1. C54-titanium disilicide, (001) surface, 4.3 Å slab: r2SCAN E_surf 1.91 J/m^2
2. Ti4MoW3C4N4 (P3m1): PBE DOS within ~0.4 eV of E_F 0.319 states/eV per atom, spin polarization near E_F -3.75 %, maximum local spin moment 0.593 μB, formation energy referenced to the P3m1 phases of TiWCN and TiMoCN -0.721 meV/atom
3. ordered Sn0.375Ge0.625 (P3m1): r2SCAN theoretical HOMO-LUMO gap 0.044 eV
4. MoTa5C6 (C2/m), (100) surface, 4.7 Å slab: PBEsol E_surf 3.71 J/m^2
5. L12 TiPt3 (Pm-3m), (111) surface, 11.3 Å film: PBEsol E_surf 2.02 J/m^2
6. HgZnS2 (P3m1), (11-20) surface, 5.9 Å film: PET-MAD-S 1.6 (machine-learned potential) E_surf 0.31 J/m^2
7. AlGaH6 (Imma), Hg substituting for Al, 1 in 4: MACE-MPA-0+D3(BJ) (machine-learned potential) substitution energy 2.70 eV
8. rock-salt calcium selenide: PBEsol maximum zone-centre vibrational frequency of the computational cell 198.9 cm-1
9. ScGeBiTe4, neutral Bi-on-Sc antisite defect (Bi_Sc) in a sheet, 28-atom host supercell: r2SCAN separation of the outermost nuclei along the surface normal 10.92 Å, average outward breathing displacement of the defect's nearest neighbours 0.151 Å, displacement d_max of the most displaced host atom 0.292 Å
10. ordered Cs0.5K1.5PbO3 (Pm): HSE03 theoretical E_gap 2.53 eV
11. ordered W0.5Mo0.5N (P3m1): PBEsol (remark: doubtful) average v_F 3.684 10⁵ m/s
12. HInO2 (Pmn2_1): r2SCAN+rVV10 theoretical E_gap 2.58 eV [observed: optical gap = 3.7 eV (at an unstated temperature, by diffuse reflectance, on a powder)]
13. ordered Ga0.75Al0.25As0.5Sb0.5 (P3m1), (11-20) surface, 4.2 Å slab: PBE electron affinity 3.71 eV
14. hexagonal divanadium nitride, neutral B interstitial defect (B_i), 27-atom host supercell, N-rich regime: PBEsol ΔE_f 1.19 eV
15. ordered W0.5Mo0.5S1.5Se0.5 (P3m1), Bi dopant on a Se site (Bi_Se) (next to 3 W), x_Bi = 25%: PBEsol theoretical HOMO-LUMO gap 0.000 eV
16. 1T-HfS2 (P-3m1), sheet, 2 layers: LDA theoretical E_gap 0.91 eV [observed: bulk HfS2 (P-3m1): band gap = 1.96 eV (indirect)]
17. ordered Mg0.4Hg0.4Zn0.2Te (Cm), neutral native Mg interstitial (Mg_i), pure-element reservoirs, 30-atom supercell: PBE (remark: doubtful: it includes the strain energy of another functional's geometry) ΔE_f 0.34 eV
18. Al3Cu (P-3m1), (10-10) surface, 9.6 Å slab: PBEsol E_surf 0.77 J/m^2
19. Li5AlO4 (Pmmn), (010) surface, 12.8 Å film: PBEsol theoretical E_gap 3.33 eV
20. M-type lutetium tantalate (C2/c), (010) surface, 10.9 Å slab: PBE ionization potential 7.16 eV
21. TaNbW2S8, sheet: PET-OMAD-S (machine-learned potential) formation enthalpy -1.02 eV/atom
22. NiRuSi4 (C2/m): PET-OMat-S (machine-learned potential) incompressibility 158 GPa
23. Sc2Ge2Te5 (P-3m1), neutral Ge vacancy (V_Ge), 36-atom host supercell: rev-vdW-DF2 average outward breathing displacement of the defect's nearest neighbours -0.014 Å, displacement d_max of the most displaced host atom 0.293 Å
24. Sc2InGaO6 (R3): MACE-MPA-0+D3(BJ) (machine-learned potential) formation enthalpy -2.82 eV/atom